| formula | symmetry | case | measured | functional | remark | highest Γ-point phonon frequency [1/cm] |
|---|---|---|---|---|---|---|
| monoclinic Pb₆C₅Ge | Cm, monoclinic | - | - | PET-OMat-S (machine-learned potential) | without LO-TO splitting | 492 |
| HfZrC2 | P4/mmm | -2.4% uniaxial strain along [001] | - | DFT (PBEsol) | without LO-TO splitting | 608 |
| hcp Sc | P63/mmc | at 6 GPa | Sc (P63/mmc) at ambient pressure: highest zone-centre phonon = 230.5 cm⁻¹ (inelastic neutron scattering) | r2SCAN meta-GGA | without LO-TO splitting | 273 |
| hexagonal LaNiAg | P-62m, hexagonal | - | - | DFT (PBE) | without LO-TO splitting | 192 |
| trigonal Li₃LaPSb | P3m1, trigonal | - | - | SevenNet-0 (machine-learned potential) | without LO-TO splitting | 361 |
| 15R-silicon carbide | R3m, rhombohedral | - | highest zone-centre phonon = 965 cm⁻¹ (15R, Raman) | r2SCAN meta-GGA | without LO-TO splitting | 945 |
| trigonal TiMo₂ | P-3m1, trigonal | - | - | DFT (PBE) | without LO-TO splitting | 248 |
| hexagonal HfRe₂ | P6₃/mmc, hexagonal | (0001) biaxial strain, ε = -0.75% | - | DFT (PBEsol) | without LO-TO splitting | 262 |
| cubic Cu₄NCl | P-43m, cubic | - | - | DFT (PBEsol) | without LO-TO splitting | 692 |
| monoclinic SnGePb₃ | Cm, monoclinic | - | - | MACE-MPA-0 (machine-learned potential) | without LO-TO splitting | 152 |
| rutile vanadium dioxide | - | - | VO2 (low-temperature phase, P21/c): highest zone-centre phonon = 710 cm⁻¹ (infrared-active, E perpendicular to a_m, infrared spectroscopy) | DFT (PBE) | without LO-TO splitting | 660 |
| tetragonal CaSnBi₂ | P4/mmm, tetragonal | - | - | PET-OMAD-S (machine-learned potential) | without LO-TO splitting | 152 |
| rhombohedral ordered Sn₀.₁₂₅Si₀.₈₇₅ | R3, rhombohedral | pressurized to 3 GPa | - | DFT (PBEsol) | without LO-TO splitting | 494 |
| monoclinic TiSiN₂O | Cc, monoclinic | (001)-plane biaxial strain: +2.4%, cell clamped out of plane | - | DFT (PBEsol) | without LO-TO splitting | 894 |
| rock-salt indium nitride | Fm-3m, cubic | - | InN (F-43m): highest zone-centre phonon = 457 cm⁻¹ (film, Raman scattering) | GFN1-xTB (tight binding) | without LO-TO splitting | 257 |
| IrCu2NiAl4 | Pmm2 | - | - | SevenNet-l3i5 (machine-learned potential) | without LO-TO splitting | 345 |
| trigonal ordered Cd₀.₅Hg₀.₅Se | P3m1, trigonal | - | - | DFT (PBE) | without LO-TO splitting | 169 |
| monoclinic Rb₂K₂Se₃S₃ | Cm, monoclinic | - | - | DFT (PBE) | without LO-TO splitting | 431 |
| cubic cesium hydride | Pm-3m, cubic | - | - | PBE+D3(BJ) | without LO-TO splitting | 339 |
| GeSi3 | P21/m | at 1.5 GPa | Si0.75Ge0.25 (diamond-type random alloy, Fd-3m): highest zone-centre phonon = 502 cm⁻¹ (film, 300 K, Raman scattering) | PET-OMat-S (machine-learned potential) | without LO-TO splitting | 502 |
| rhombohedral ordered Sn₀.₂Si₀.₈C | R3m, rhombohedral | - | - | PET-MAD-S 1.6 (machine-learned potential) | without LO-TO splitting | 930 |
| AlB2-type scandium diboride | - | -1% axial strain in the [11-20] direction | - | DFT (PBEsol) | without LO-TO splitting | 795 |
| orthorhombic Mo₃NbN₄ | Cmmm, orthorhombic | - | - | PET-OMAD-S (machine-learned potential) | without LO-TO splitting | 574 |
| monoclinic Ge₂SiC₃ | Cm, monoclinic | - | - | PET-OMat-S (machine-learned potential) | without LO-TO splitting | 1487 |
| orthorhombic lithium hydrosulfide | Pmc2₁, orthorhombic | -3% axial strain in the [010] direction | - | DFT (PBEsol) | without LO-TO splitting | 2571 |
| monoclinic Ga₂Al₂N₃Sb | Pm, monoclinic | - | - | MACE-MPA-0 (machine-learned potential) | without LO-TO splitting | 724 |
| tetragonal ordered Hf₀.₅Ti₀.₅O₂ | I-4m2, tetragonal | (001) biaxial strain, ε = +1.5% | - | PET-MAD-S 1.6 (machine-learned potential) | without LO-TO splitting | 640 |
| orthorhombic LiInSi₂O₆ | Pmm2, orthorhombic | - | - | MACE-MPA-0 (machine-learned potential) | without LO-TO splitting | 875 |
| Cd4Zn4S7Se | P3m1 | - | - | Stillinger-Weber (force field) | without LO-TO splitting | 448 |
| trigonal In₃Ga₄AlTe₈ | P3m1, trigonal | - | - | PET-OMat-S+D3(BJ) (machine-learned potential) | without LO-TO splitting | 371 |
| rhombohedral RbScPBr | R3m, rhombohedral | - | - | MACE-MPA-0 (machine-learned potential) | without LO-TO splitting | 279 |
| monoclinic InCu₇O₄ | C2/m, monoclinic | - | - | MACE-MPA-0 (machine-learned potential) | without LO-TO splitting | 627 |